Simulation summary

We ran r2SCAN+rVV10 on B4N2AsP (space group Pm) and found that its calculated band gap is 0.00 eV.

In the lab, unstrained HfGe2 (Cmcm) shows a band gap of 0 eV (a metal, no gap). We ran HSE06 on ZrSi2-type HfGe2 (-2% uniaxial deformation along [001]) and found that its calculated band gap is 0.00 eV.

We ran LDA on trigonal RuOF (space group P3m1, no. 156) and found that its calculated band gap is 0.00 eV.

When monoclinic InNbO4 (sheared by +4.5% between the [100] and [010] axes) is calculated with CAM-B3LYP, the calculated band gap is 8.08 eV.

We ran vdW-DF-cx on Hg2SeTe (space group I-42d) (on the lattice of Cd2SeTe) and found that its calculated band gap is 0.00 eV.

When rhombohedral Zr2Mo3Ir intermetallic (space group R-3m, no. 166) (sheared by +3% between the [11-20] and [1-100] axes) is calculated with HISS, the calculated band gap is 0.00 eV.

When rhombohedral InSbGeTe4 (space group R3m, no. 160) (-2% biaxial strain parallel to (0001)) is calculated with SCAN (remark: doubtful: the gap is so narrow that the bands may be crossed or inverted), the calculated band gap is 0.04 eV.

When unstrained GaTaO4 (P2/c) is measured, the band gap is 4.61 eV (powder, diffuse reflectance). We ran DD-RSH-CAM on wolframite-type GaTaO4 (space group P2/c) (-1% uniaxial strain along [100]) and found that its calculated band gap is 6.37 eV.

When monoclinic AgCuIn2S2Te2 (space group C2, no. 5) is calculated with HSE06, the calculated band gap is 0.96 eV.

When monoclinic LaSbO4 (space group C2/c, no. 15) (at the lattice parameters of LaBiO4) is calculated with DD-r2SCANH, the calculated band gap is 4.77 eV.

We ran HSE12 on orthorhombic VWIrPt intermetallic (space group Pmmm, no. 47) (at the lattice parameters of VWIrNi) and found that its calculated band gap is 0.00 eV.

We ran r2SCAN on cubic TiIn6 intermetallic (space group Fm-3m, no. 225) (at the lattice parameters of ZrIn6) and found that its calculated band gap is 0.00 eV.

We ran HSE06 on rhombohedral InAl4N2P3 (space group R3m, no. 160) and found that its calculated band gap is 0.59 eV.

When MgZn3S2Se2 (space group Amm2) is calculated with HSE06, the calculated band gap is 2.88 eV.

We ran r2SCAN on cubic rubidium lithium antimonide (Rb2LiSb) (space group F-43m, no. 216) and found that its calculated band gap is 1.46 eV.

We ran LDA on rhombohedral Cd4SSe3 (space group R3m, no. 160) (+2% biaxial strain parallel to (0001)) and found that its calculated band gap is 0.36 eV.

We ran HSE06 on trigonal strontium titanium zirconium oxide (Sr3Ti2ZrO9) (space group P-3m1, no. 164) and found that its calculated band gap is 3.75 eV.

We ran WC on NaMgSb (space group F-43m) and found that its calculated band gap is 1.14 eV.

When ZrCo2In (space group Immm) is calculated with HSE06, the calculated band gap is 0.00 eV.

In the lab, TiAl3 (phase not stated) shows a band gap of 0 eV (metallic, no gap). We ran HSE06 on D019 TiAl3 and found that its calculated band gap is 0.00 eV.

When PbLa2TiO6 (space group R-3) is calculated with evGW0@r2SCAN, the calculated band gap is 3.27 eV.

When BaSrCoNiO6 (space group F-43m) is calculated with r2SCAN, the calculated band gap is 0.00 eV.

Experimentally, As2SSe2 (amorphous) has an optical gap of 1.62 eV (298 K, glass; edge at 15% transmission, 0.178 cm thick (absorption about 8 cm-1), optical transmission). We ran r2SCAN+D3(BJ) on monoclinic As2SSe2 (space group C2/m, no. 12) and found that its calculated band gap is 0.79 eV.

When tetragonal Mg2SiGeBi4 (space group I-4, no. 82) (at the lattice parameters of Mg2SiGeSb4) is calculated with r2SCAN+rVV10, the calculated band gap is 0.16 eV.

When hexagonal strontium copper silicide (SrCuSi) (space group P-6m2, no. 187) is calculated with HISS+SOC, the calculated band gap is 0.00 eV.

In experiments on LiAlSe2 (Pna21), the band gap is 3.6 eV (powder, optical band gap). When tetragonal lithium aluminum selenide (LiAlSe2) (space group I-42d, no. 122) is calculated with CAM-B3LYP+SOC, the calculated band gap is 6.70 eV.

We ran r2SCAN+SOC on triclinic Zr2SnS5Te (space group P1, no. 1) and found that its calculated band gap is 0.37 eV.

We ran HSE12s on rhombohedral CdTl4Sb4Te (space group R3m, no. 160) (at the lattice parameters of CdTl4Sb4Se) and found that its calculated band gap is 0.00 eV.

We ran HISS+SOC on monoclinic zirconium tantalum titanium silicide (ZrTaTiSi6) (space group P2, no. 3) and found that its calculated band gap is 0.00 eV.

We ran HISS on orthorhombic Mo2AsP (space group Imm2, no. 44) and found that its calculated band gap is 0.00 eV.

When rhombohedral cadmium tin sulfide (CdSnS2) (space group R-3m, no. 166) is calculated with LDA (remark: doubtful: the gap is so narrow that the bands may be crossed or inverted), the calculated band gap is 0.06 eV.

When Pt2Cu3Ag3 (space group Fmmm) is calculated with HSE12, the calculated band gap is 0.00 eV.